Calculated properties

LaN2OTa (space group P21/m, no. 11), (010)-oriented surface, 7.8 Å thin film by r²SCAN+D3(BJ)-ATM => ionization energy 4.43 eV
Ag2AsSe3 (space group Imm2), (100) surface, 9.1 Å film by GGA-PBEsol => surface energy 0.21 J/m²
Fe2Pt5Rh2 (space group Fmmm, no. 69), (010)-oriented surface, 11.4 Å thin film by BEEF-vdW (remark: doubtful: it includes the strain energy of another functional's geometry) => surface energy 1.80 J/m²
Al2Pt5Y (space group I4/mmm, no. 139) by MACE-MPA-0 (machine-learned potential) => elastic constant C44 80.41 GPa, Poisson's ratio (Hill average) 0.333, longitudinal speed of sound in a polycrystal 4.354 km/s, transverse speed of sound in a polycrystal 2.179 km/s, elastic Debye temperature 288.7 K
Al2LaNiRh (space group P4/nmm, no. 129) by r²SCAN+rVV10 => volume 18.0 Å³ per atom
AsIrSb, slab model of the (001) surface, approximately 9 Å thick, indexed in the ordered unit cell, with P on the outermost As sites by HSE12 => computed band gap 0.00 eV
IrV3Zr2 (space group P63/mmc, no. 194), neutral Zr-site vacancy, supercell size: 36 atoms, reference: pure elements by HSE (remark: doubtful: it includes the strain energy of another functional's geometry) => formation energy 5.52 eV
AuPtTi (space group I4mm, no. 107), neutral Pt-site vacancy, cell size N_atoms = 27 by v2-sregTM (remark: doubtful: the average over energy may be far from the value at the Fermi level itself, and can even change the other way) => density of states within about 0.4 eV of the Fermi level 0.481 states/eV per atom
AgAu3Sn3 (space group R-3, no. 148) by GGA-PBEsol => density of states within about 0.4 eV of the Fermi level 0.347 states/eV per atom, shear modulus (Hill average) 10.74 GPa, Young's modulus (Hill average) 30.57 GPa, elastic constant C11 100.4 GPa, elastic constant C12 71.63 GPa, elastic constant C13 39.09 GPa
Bi2Se2Te (space group Immm, no. 71), (100)-oriented surface, 10.6 Å thin film by GGA-PBEsol => electron affinity 4.62 eV
Co4CuNi (space group P-6, no. 174), Zn replacing Cu, substituted fraction x = 1/6 by vdW-DF2 (remark: doubtful) => net spin moment of the cell 40.53 μB
AsInS4 (space group I-4, no. 82), Ga replacing In, substituted fraction x = 1/5 by DD-RSH-CAM => computed widest gap near the Fermi level 3.498 eV, computed gap between filled and empty levels 3.498 eV
CoNi5 (space group P4/mmm, no. 123), (110)-oriented surface, 3.5 Å thin film by r²SCAN => density of states within about 0.2 eV of the Fermi level 1.267 states/eV per atom, spin polarisation near the Fermi level -74.15 %, largest spin moment on one atom 2.031 μB
In3Ir2Ti3 (space group P-62m, no. 189), Mo replacing Ti, substituted fraction x = 1/9 by HSE => substitution energy 2.01 eV
TlSe-type STl by r²SCAN => computed smallest direct gap 1.320 eV; vs experimental value: STl (α-NaFeO2 type, R-3m): optical gap = 1.0 eV (normal conditions, approximate, optical absorption)
AsCdPSr2 (space group Cmc21, no. 36) by BEEF-vdW => hole mass (harmonic mean over directions) 0.316 m_e
Ge4Hf4NbV (space group P4/m, no. 83) by HSE => bulk modulus 160 GPa
Ca5InSi2 (space group Fmmm, no. 69), neutral In-on-Si antisite, supercell size: 32 atoms, reference: pure elements by PET-OMat-S (machine-learned potential) => formation energy 0.64 eV
InPt2Sc3 (space group P4/mmm, no. 123), (101)-oriented surface, 12.6 Å thin film by HSE => computed band gap 0.00 eV
Co2Cu2Ni3 (space group Cm, no. 8) by HSE => magnetic moment 0.95 μB per atom
BSn3Zr5 (space group P63/mcm, no. 193) by HSE => density of states within about 0.4 eV of the Fermi level 0.505 states/eV per atom
CaTi2O4-type Cr2MgO4, neutral O-site vacancy (next to 3 Cr and 2 Mg), cell size N_atoms = 42 by HSE (remark: not the ground state) => computed widest gap near the Fermi level 1.742 eV, computed gap between filled and empty levels 1.742 eV, net spin moment of the cell 36 μB, largest spin moment on one atom 2.597 μB; vs experimental value: Cr2MgO4 (Fd-3m): band gap = 2.98 eV (nanostructure)
Hf5Sb2VZr (space group Amm2, no. 38) by DFT-LDA => density of states within about 0.4 eV of the Fermi level 0.789 states/eV per atom
AuBaGe2In (space group I4mm, no. 107), neutral Au-site vacancy, supercell size: 25 atoms, reference: pure elements by HSE (remark: doubtful: it includes the strain energy of another functional's geometry) => formation energy 1.79 eV
InSb3SeTe5 (space group R3m), Hg substituting for In, 1 in 4 by r²SCAN+D3(BJ) => lattice constant a 4.212 Å, lattice constant c 60.85 Å, mean distance from the doped site to its 3 nearest neighbours 2.630 Å, change in volume per atom -0.104 %
PdSi2Y3Zn3 (space group P-62m, no. 189), (10-10)-oriented surface, 17.6 Å thin film by HSE => work function 2.99 eV
Ge3NiPt5 (space group Amm2, no. 38) by PET-OMat-S (machine-learned potential) => lowest optical phonon at the zone centre (negative if imaginary) 52.22 cm⁻¹
Ba3La4O9 (space group R3, no. 146) by HSE => computed band gap 4.43 eV
Sc5Pd4Al (space group P4/mmm), (110) surface, 9.3 Å film by PET-OMat-S (machine-learned potential) => surface energy 1.14 J/m²
orthorhombic gersdorffite (AsNiS), (100)-oriented surface, 11.2 Å thin film by DFT-LDA (remark: doubtful: it includes the strain energy of another functional's geometry) => surface energy 0.84 J/m²
Co6Ge6Sc (space group P6/mmm, no. 191), (10-11)-oriented surface, 3.8 Å thin film by HISS => density of states within about 0.2 eV of the Fermi level 0.376 states/eV per atom
GeIn2STe2 (space group I4mm, no. 107), Br replacing S, substituted fraction x = 1/5 by GGA-PBEsol => lattice constant a 4.217 Å, lattice constant c 17.76 Å, mean distance from the doped site to its 6 nearest neighbours 3.118 Å, change in volume per atom 2.282 %